DFT results

SnTaNbO6 (space group Cm), biaxial ε∥ = -1%, (001) plane by DFT-PBEsol -> theoretical smallest direct gap 2.322 eV
Ba2Cu3AgO4 (space group C2/m), at 1.5 GPa by DFT-PBEsol -> theoretical smallest direct gap 1.469 eV
CsLi3Br4 (space group Pm-3m) by DFT (LDA) (remark: doubtful: the cell and its end members may not have kept one structure) -> ΔH_mix relative to LiBr (Fm-3m) and CsBr (Fm-3m) 321.8 meV atom⁻¹
ZnCdSn2P3As (space group P1), +2% biaxial strain in the (001) plane by DFT-r2SCAN -> elastic strain energy 5.499 meV atom⁻¹, average in-plane stress (σxx + σyy)/2 (tensile > 0) 1.743 GPa
Cs2TlCl5 (space group I4mm) by PET-OMAD-S (machine-learned potential) -> Voigt–Reuss–Hill shear modulus 2.39 GPa, Young's modulus (Voigt–Reuss–Hill average) 6.65 GPa, elastic stiffness c11 14.43 GPa, elastic stiffness c12 7.18 GPa, elastic stiffness c13 8.17 GPa, elastic stiffness c33 14.28 GPa
PbCd4Te2Se3 (space group Cm) by PET-MAD-S 1.6 (machine-learned potential) -> atomic volume 32.6 Å3/atom
Zr4N2AsSb (space group P-6m2) by DFT-PBEsol -> atomic volume 16.2 Å3/atom
BaPdAs2 (space group Cmcm) by DFT-r2SCAN -> atomic volume 23.6 Å3/atom
Ta4Au (space group I4/m), biaxial ε∥ = -1%, (110) plane by DFT-r2SCAN -> atomic volume 17.7 Å3/atom
InGa4As5 (space group I-4m2) by PET-OMat-S (machine-learned potential) -> frequency of the lowest Γ-point optical mode (negative values denote imaginary frequencies) 45.91 cm-1
KAsS2 (space group P-3m1) by BEEF-vdW -> direction-averaged hole mass mh (harmonic mean) 1.052 m_0, Voigt–Reuss–Hill shear modulus 26.90 GPa, Young's modulus (Voigt–Reuss–Hill average) 66.79 GPa, elastic stiffness c11 80.43 GPa, elastic stiffness c12 24.35 GPa
RbBrCl2 (space group R-3m) by DFT-PBEsol -> elastic stiffness c13 5.39 GPa, elastic stiffness c33 33.31 GPa, elastic stiffness c44 5.94 GPa, VRH Poisson's ratio 0.302, longitudinal wave velocity of the polycrystalline aggregate 2.549 km s⁻¹, aggregate shear-wave velocity VS 1.358 km s⁻¹
TiPtPdZn (space group I-4m2), constrained to the ScPtPdZn lattice by PBEsol+DMFT -> maximum dynamically screened moment of a d shell in the paramagnetic state 0.197 μB, largest instantaneous d-shell magnetic moment 1.615 μB, quasiparticle mass renormalisation 1.149
Ti4AgZn (space group P4/mmm) by DFT-HSE06 -> electronic density of states near the Fermi level (within about 0.4 eV) 0.460 states/eV per atom
NaAgTl2S2Se2 (space group C2) by DFT-PBEsol -> atomic volume 27.9 Å3/atom
KMnSe2 (space group I-4m2) by PET-OMat-S (machine-learned potential) -> atomic volume 27.0 Å3/atom
TaN (space group P-62m) by DFT-PBEsol -> c-axis resistivity–mean free path product 36.54 10⁻¹⁶ Ω m²
Na2PdC2 (space group P-3m1) by rMGGAC -> theoretical bandgap energy 0.89 eV; vs observed: smallest direct gap 2.09 eV (powder, diffuse reflectance)
TaRu5 (space group Cmmm) by DFT-HSE06 -> heat of formation -0.14 eV atom⁻¹
ZrWV4 (space group F-43m) by DFT-HSE06 -> frequency of the lowest Γ-point optical mode (negative values denote imaginary frequencies) 155.6 cm-1
FeSi4 (space group Fmmm) by DFT-HSE06 -> atomic volume 13.9 Å3/atom
CaY4Se7 (space group Cm) by PET-OMat-S (machine-learned potential) -> frequency of the lowest Γ-point optical mode (negative values denote imaginary frequencies) 37.89 cm-1
SrCaSb2O4Cl2 (space group Amm2) by DFT-PBEsol (remark: doubtful) -> direction-averaged hole mass mh (harmonic mean) 2.348 m_0
SrBi2S6 (space group P-31m), +1% [1-100] uniaxial strain by DFT-HSE06 -> theoretical smallest direct gap 0.839 eV, elastic strain energy 0.267 meV atom⁻¹, uniaxial tensile stress (negative in compression) 0.327 GPa